DFT results

* L11 PtCu in R-3m: DFT (PBE) formation energy -0.2 eV per atom
* TaMoN2 in P-3m1, neutral vacant Ta site, 36-atom simulation cell: DFT-LDA mean outward shift of the defect site's first shell of neighbours 0.021 Å, largest shift of a host atom 0.106 Å
* Be2Ge2AsP3 in Pm: AM05 (remark: doubtful: it includes the strain energy of another functional's geometry) formation energy -0.1 eV per atom
* ordered Hf0.5Ti1.5N in Amm2, Sn dopant on a Ti site (site 2 of 2), with 16.7% tin: LAK density of states within about 0.4 eV of the Fermi level 0.464 states/eV per atom
* hcp Hf in P63/mmc, (10-10) surface, 8.2 Å film: r2SCAN meta-GGA density of states within about 0.2 eV of the Fermi level 1.281 states/eV per atom
* ordered In0.4Sc0.6N in Immm: PET-OMat-S+D3(BJ) (machine-learned potential) formation energy -1.2 eV per atom
* V2MoRu in Fm-3m, neutral vacant Mo site, 32-atom simulation cell: DFT-LDA density of states within about 0.4 eV of the Fermi level 0.696 states/eV per atom
* SrPbZrTiO6 in I-4: r2SCAN meta-GGA volume 13 Å³ per atom
* Y4Bi2NbSbO14 in C2/m: PW91 (remark: doubtful: the cell and its end members may not have kept one structure) energy of mixing from Y2BiSbO7 and Y2BiNbO7 in the Imma structure 2.286 meV/atom
* Ti4PdPt3Sn3Si in R3m: AM05 (remark: doubtful: it includes the strain energy of another functional's geometry) energy of mixing from Ti4PdPt3Sn4 and Ti4PdPt3Si4 in the P-43m structure 13.62 meV/atom
* Bi2O2Se in I4/mmm, (101) surface, 7.5 Å film: DFT (PBE) ionization energy 4.8 eV; vs lab value: Bi2O2Se (I4/mmm): ionisation energy = 5.1 eV (n-type, valence band level)
* BaSn5 in P6/mmm: r2SCAN meta-GGA volume 30 Å³ per atom
* Sb2SeTe2 in R3m: PET-OMat-S+D3(BJ) (machine-learned potential) volume 30 Å³ per atom; vs lab value: Sb2SeTe2 (R-3m): volume = 30.32 Å³/atom (302 K, diffraction)
* ordered W0.5Mo0.5N(11-20) slab in P3m1, slab thickness = 8.8 Å: DFT (PBE) mean distance to the nearest neighbour 1.995 Å, distance between the film's outermost nuclei 7.692 Å, shortest distance between two atoms 1.938 Å
* PbCdSnTe3 in P3m1, (11-20) surface, 6.6 Å film: DFT (PBEsol) (remark: doubtful: the cell's symmetry or starting geometry may have kept it from a lower structure) calculated band gap 0.3 eV
* GaAl2(001) slab in Immm, slab thickness = 4.3 Å: r2SCAN meta-GGA work function 4.4 eV